{"compound": "MgZn2O3 (magnesium zinc oxide)", "space_group": "Cm, monoclinic", "method": "DFT (PBE)", "a [Å]": 11.94, "cell parameter along the b axis [Å]": 3.297, "lattice constant c [Å]": 7.745}
{"compound": "marcasite RuP2(100) surface", "system": "10.2-Å-thick slab", "method": "DFT (PBEsol)", "surface energy σ [J/m²]": 2.7}
{"compound": "Ti5AlI2", "space_group": "I4/mmm", "system": "sheet, 1 layer", "method": "optB88-vdW", "electronic density of states near the Fermi level (within about 0.2 eV) [states/eV per atom]": 1.030}
{"compound": "SnGe2SeTe2", "space_group": "P3m1, trigonal", "system": "v(Ge)× center (next to 3 Se and 3 Te), 24-atom supercell, referenced to the pure elements", "method": "PW91", "remark": "doubtful: it includes the strain energy of another functional's geometry", "defect formation energy [eV]": 0.5}
{"compound": "α-GeSe", "space_group": "Pnma", "system": "sheet, 3 layers", "method": "DFT-LDA", "IP [eV]": 4.8, "measured": "GeSe (orthorhombic (GeS-type, Pnma)): ionisation energy 5.47 eV (photoemission)"}
{"compound": "ScY2AlO6 (scandium yttrium aluminum oxide)", "space_group": "P-6m2, hexagonal", "system": "(11-20) surface, 7.1-Å-thick slab", "method": "r2SCAN meta-GGA", "surface energy σ [J/m²]": 1.2}
{"compound": "CrTiCN", "space_group": "P4/mmm, tetragonal", "method": "DFT (PBE)", "remark": "not the ground state", "electronic density of states near the Fermi level (within about 0.2 eV) [states/eV per atom]": 0.535, "average vF [10⁵ m/s]": 3.333, "spin polarisation of the electronic states near the Fermi level [%]": 51.94, "maximum spin magnetic moment on a single atom [μ_B]": 2.195}
{"compound": "LaScAl2O6 (lanthanum scandium aluminum oxide)", "space_group": "Imm2, orthorhombic", "system": "(100) surface, 5.3-Å-thick slab", "method": "r2SCAN meta-GGA", "remark": "doubtful: the cells may differ in a second way, such as a distortion that only some of them made, so their differences needn't come from the stated change", "surface energy σ [J/m²]": 1.2}
{"compound": "Rb2Sn2O3", "space_group": "R-3m", "system": "neutral Rb vacancy (site 2 of 2), 28-atom cell", "method": "DFT (PBE)", "remark": "doubtful: the moment doesn't fit the electron count, so bands are partly filled on this k-mesh", "total spin magnetic moment of the cell [μ_B]": 0.720, "maximum spin magnetic moment on a single atom [μ_B]": 0.027}
{"compound": "Ga5AlN6 (gallium aluminum nitride)", "space_group": "Cm, monoclinic", "method": "DFT (PBE)", "a [Å]": 11.80, "cell parameter along the b axis [Å]": 3.203, "lattice constant c [Å]": 7.611}
{"compound": "InGa5P2As4", "space_group": "P3m1, trigonal", "system": "v(Ga)× center (site 2 of 5), 36-atom supercell, referenced to the pure elements", "method": "DFT (PBEsol)", "remark": "doubtful", "defect formation energy [eV]": 3.2}
{"compound": "ScTaO4 (scandium tantalum oxide)", "space_group": "I41md, tetragonal", "system": "v(O)× center (next to 2 Sc and 1 Ta), supercell of 36 atoms", "method": "DFT (PBE)", "mean radial displacement of the defect's first coordination shell (positive outward) [Å]": 0.010, "maximum change in position of a host atom [Å]": 0.112}